Computed values

GaMn (Pm-3m) by RPBE (remark: not the ground state) => largest spin moment on one atom 3.450 μB
Zn3PBi (Pmm2), (001)-plane biaxial strain: +1.6% by PBEsol (remark: doubtful) => energy relative to the unstrained cell 1.574 meV/atom
SnSi2Ge3 (C222), (001)-plane biaxial strain: -2% by PBEsol => energy relative to the unstrained cell 7.791 meV/atom, mean in-plane stress, positive in tension -2.666 GPa
Cd3SnSe3Te (P3m1) by PET-OMAD-S (machine-learned potential) => volume 31.2 Å³ per atom
ordered Ge0.875Si0.125 (P3m1), (0001)-plane biaxial strain: +1% by Tersoff (force field) (remark: without LO-TO splitting) => highest zone-center phonon frequency 420 cm⁻¹
CsKS (F-43m) by LDA => bulk modulus 20 GPa
SiC (P6_3/mmc) by HSE06@PBE => computed band gap 1.83 eV [expt.: SiC (4H, P63mc): band gap = 3.26 eV (indirect)]
GeSe, two-dimensional (2D) nanosheet by PBEsol => ionization potential 4.31 eV
ordered SbOBr0.5I0.5 (P4mm) by PBE+D3 (remark: without LO-TO splitting) => highest zone-center phonon frequency 445 cm⁻¹
Zr5C2N3 (R-3m), (0001)-plane biaxial strain: -0.75% by PBE => volume 12.4 Å³ per atom
wurtzite CdO, (0001)-plane biaxial strain: -1% by PBE+SOC (remark: doubtful: so small a gap may close between the k-points) => computed band gap 0.02 eV [expt.: unstrained CdO (Fm-3m): optical gap = 2.1 eV (mostly optical gaps, may exceed electronic gap)]
Ta3AlC2 (P63/mmc), -2% uniaxial strain along [1-100] by PET-MAD-S 1.6 (machine-learned potential) => volume 13.1 Å³ per atom [expt.: unstrained Ta3AlC2 (P63/mmc): volume = 13.32 Å³/atom (293 K, diffraction)]
ZrSnO4 (Cmmm), (010)-plane biaxial strain: -1% by GW (G0W0 from LDA) => computed smallest direct gap 4.104 eV
tetragonal SrSnO3 (I4/mcm), (100)-plane biaxial strain: +1.5% by r2SCAN (remark: doubtful) => hole mass (harmonic mean over directions) 1.560 m_e
VW3Ge2Si6 (Cm) by PET-MAD-S 1.6 (machine-learned potential) (remark: without LO-TO splitting) => highest zone-center phonon frequency 426 cm⁻¹
ScInAl2O6 (P-3m1), [11-20] axis strained uniaxially by +2% by PBE => computed band gap 2.94 eV
1T-SnSe2, (0001)-plane biaxial strain: -1.2% by GW (G0W0 from PBE) => computed smallest direct gap 1.684 eV [expt.: unstrained SnSe2 (CdI2 type, P-3m1): smallest direct gap = 1.62 eV (single crystal, 300 K, forbidden direct transitions, optical absorption edge)]
Zr3PtS8 (R-3m) by GLLB-SC => mean electron effective mass 0.44 electron masses
ordered GaP0.2As0.8 (R3m), (0001)-plane biaxial strain: +1% by r2SCAN => volume 22.6 Å³ per atom
ScBN2 (P3m1) by SevenNet-l3i5 (machine-learned potential) => volume 10.1 Å³ per atom
Co3Pt2Si10 (I4/mmm), (100)-plane biaxial strain: -1.5% by PET-OMat-S (machine-learned potential) => volume 13.8 Å³ per atom
IrZrP2 (P4/nmm) by PBE => lowest optical phonon at the zone centre (negative if imaginary) 55.41 cm⁻¹
ordered Zn0.5Cd0.5Se0.75Te0.25 (Pmm2) by SevenNet-l3i5 (machine-learned potential) => volume 28.1 Å³ per atom
NbPO5 (P4/nmm), (001)-plane biaxial strain: -3% by HSE06@PBE => computed band gap 5.53 eV